Compound	Symmetry	Case	measured	Method	Remark	Result
Sr2AlGeP	P21/m	-	-	hybrid DFT (HSE06)	-	theoretical band gap 0.72 eV
perovskite InCrO₃	-	(001) face, 10.3 Å thick	-	LDA+U	not the ground state	total magnetic moment per atom 0.60 Bohr magnetons per atom
SnGeSi₄	I4̄m2, #119	-	-	DFT (r2SCAN)	-	electron band mass 0.27 m_0
Y3Co2Sn3	C2/m	(010) surface, 8.6 Å film	-	HSE12s	-	theoretical band gap 0.00 eV
Ti₃Cu₂Ga	P4/mmm, #123	(110) face, 7.9 Å thick	-	DFT (PBEsol)	-	surface energy σ 1.90 J m⁻²
CeNi2Si2	I4/mmm	(100) surface, 6.0 Å film	-	DFT (PBEsol)	-	surface energy σ 1.89 J m⁻²
IrP₂	P2₁/c, #14	-	a = 5.74, b = 5.79, c = 5.85 Å (powder, on the paper's own axes)	DFT (r2SCAN)	-	cell parameter a 5.770 Å; b lattice parameter 5.806 Å; c lattice constant 5.870 Å; conventional-cell β 111.3 °
B20 PdAl	-	-	-	optB88-vdW	doubtful	N(E) within ~0.2 eV of EF 0.248 states/eV per atom
MgLaPdSi₂	I4̄m2, #119	-	-	hybrid DFT (HSE06)	-	N(E) within ~0.2 eV of EF 0.207 states/eV per atom
HfTi₄MoN₆	C2/m, #12	neutral O interstitial, 36-atom simulation cell	-	hybrid DFT (HSE06)	-	N(E) within ~0.4 eV of EF 0.265 states/eV per atom
Sc5As4Se	I4/m	neutral Sc vacancy (next to 5 As and 1 Se), 30-atom cell	-	DFT (PBEsol)	-	N(E) within ~0.4 eV of EF 0.205 states/eV per atom
Hf₂WTiO₈	Immm, #71	(010) face, 10.0 Å thick	-	DFT (PBEsol)	-	N(E) within ~0.2 eV of EF 0.278 states/eV per atom; spin polarisation near the Fermi level 74.70 %; maximum local spin moment 0.837 μB
perovskite BiInO₃	Pna2₁, #33	-	-	hybrid DFT (HSE06)	-	theoretical band gap 4.23 eV
Ca2Pd6Sb	C2/m	(100) surface, 14.2 Å film	-	DFT (r2SCAN)	-	surface energy σ 1.18 J m⁻²
Na3VO3S	R3c	-	-	hybrid DFT (HSE06)	-	theoretical largest Eg near the Fermi energy 4.339 eV; theoretical HOMO-LUMO gap 4.339 eV
Zr₂Ti₂BiSb	I4mm, #107	(100) face, 6.0 Å thick	-	DFT (PBEsol)	-	N(E) within ~0.2 eV of EF 1.517 states/eV per atom
Zr2Si	I4/mcm	Rh substituting for Zr, 1 in 16	-	PET-OMat-S (machine-learned potential)	-	substitution energy E_sub 0.79 eV
TaW₃N₄	P6̄m2, #187	-	-	DFT (PBEsol)	-	theoretical band gap 0.00 eV
Pd2In3	-	(100) film, about 11 Å thick	-	DFT (PBEsol)	-	theoretical band gap 0.00 eV
FeIrGa	P6̄2m, #189	neutral vacant Fe site, 27-site supercell, all Δμ = 0 relative to the elemental phases	-	DFT (r2SCAN)	-	defect formation enthalpy ΔHf 1.22 eV
VW₂GeSi₅	Fmm2, #42	(100) face, 4.5 Å thick	-	hybrid DFT (HSE06)	-	theoretical band gap 0.00 eV
ZrTiAg	I4mm, #107	-	-	EAM (force field)	-	bulk elastic modulus 103 GPa
K2NaNbSe4	I-42m	(100) surface, 4.0 Å film	-	HISS	-	theoretical band gap 3.08 eV
V₃Mo₃Al	P1̄, #2	(100) face, 10.2 Å thick	-	DFT (PBEsol)	-	N(E) within ~0.2 eV of EF 0.868 states/eV per atom